First-principles data

crystal  space group  case  theory  remark  result  experiment
Al2RuFeO6  R3  +1.5% biaxial strain in the (0001) plane  PET-OMat-S (machine-learned potential)  -  strain energy 5.186 meV atom⁻¹; average in-plane stress (tensile positive) 5.532 GPa  -
In2Ga3As5  C2  -3.6% uniaxial strain along [100], other dimensions held  SevenNet-l3i5 (machine-learned potential)  -  strain energy 9.510 meV atom⁻¹; stress along the uniaxial loading direction (positive for tension) -3.265 GPa  -
BaLaNi3O7  Cm, monoclinic  -  PBE+U  -  net magnetic moment μ 0.00 Bohr magnetons per atom  -
Sr2HfRuO6  I4/m, tetragonal  -1% biaxial strain in the (100) plane  DFT (PBEsol)  -  volume 12.5 A^3/atom  -
scandium tantalate  P21/c, monoclinic  -  SevenNet-l3i5 (machine-learned potential)  -  lowest Γ-point phonon frequency excluding acoustic modes (imaginary reported as negative) 81.33 cm⁻¹  -
In4AlGa3N7Sb  Pm, monoclinic  -  PET-MAD-S 1.6 (machine-learned potential)  -  volume 14.8 A^3/atom  -
TaMo3S8  P-6m2, hexagonal  +3% biaxial strain in the (0001) plane  vdW-DF-cx  -  volume 18.8 A^3/atom  -
t-zirconia  -  -0.8% uniaxial strain along [100]  DFT (PBEsol)  without LO-TO splitting  maximum zone-center phonon frequency (no LO-TO splitting) 643 cm⁻¹  unstrained ZrO2 (tetragonal, P42/nmc): highest zone-centre phonon = 648 cm⁻¹ (powder, Raman spectroscopy)